{"compound": "Li2CdGeSe2Te2", "space_group": "#42", "method": "r2SCAN", "remark": "doubtful: two programs disagree under PBEsol", "lattice constant c [Å]": 12.08, "mean distance from the Li site to its 4 nearest neighbours [Å]": 2.627}
{"compound": "BiAsTe", "space_group": "#12", "system": "at p = 1 GPa", "method": "r²SCAN+D3(BJ)", "lattice constant a [Å]": 5.983, "lattice constant b [Å]": 5.891, "lattice constant c [Å]": 10.43, "density [g/cm³]": 7.434, "mean distance to the nearest neighbour [Å]": 2.730, "mean distance from the Te site to its 4 nearest neighbours [Å]": 3.077}
{"compound": "Co2NiZnN", "space_group": "#123", "method": "r2SCAN", "energy of formation [eV per atom]": -0.10}
{"compound": "VZn", "space_group": "#11", "method": "PBEsol", "density of states within about 0.2 eV of the Fermi level [states/eV per atom]": 0.908, "shear modulus (Hill average) [GPa]": 69.16, "Young's modulus (Hill average) [GPa]": 180.7, "Drude plasma energy (mean over directions) [eV]": 4.004, "resistivity times mean free path, ρλ (mean over directions) [10⁻¹⁶ Ω m²]": 10.01, "Poisson's ratio (Hill average)": 0.306}
{"compound": "InAuO2", "space_group": "#194", "method": "v2-sregTM", "remark": "doubtful: the gap is so narrow that the bands may be crossed or inverted", "calculated smallest direct gap [eV]": 1.152}
{"compound": "RuNiAgAl2", "space_group": "#107", "method": "PBEsol", "elastic constant C33 [GPa]": 218.0, "elastic constant C44 [GPa]": 96.87, "Drude plasma energy (mean over directions) [eV]": 5.029, "Drude plasma energy (in the basal plane) [eV]": 5.199, "Drude plasma energy (along c) [eV]": 4.669, "resistivity times mean free path, ρλ (mean over directions) [10⁻¹⁶ Ω m²]": 11.65}
{"compound": "SiC (carborundum)", "space_group": "#44", "system": "under biaxial strain of -1.6% in the (100) plane", "experiment": "unstrained SiC (R3m): volume 10.33 Å³/atom (diffraction)", "method": "Tersoff (force field)", "remark": "doubtful: it relaxed to a cell whose proportions differ from the given one's by over 8%", "volume [Å³ per atom]": 10.2}
{"compound": "FrTl2NbSe2S2", "space_group": "#42", "method": "r²SCAN+D3(BJ)-ATM", "mean electron mass [electron masses]": 0.65}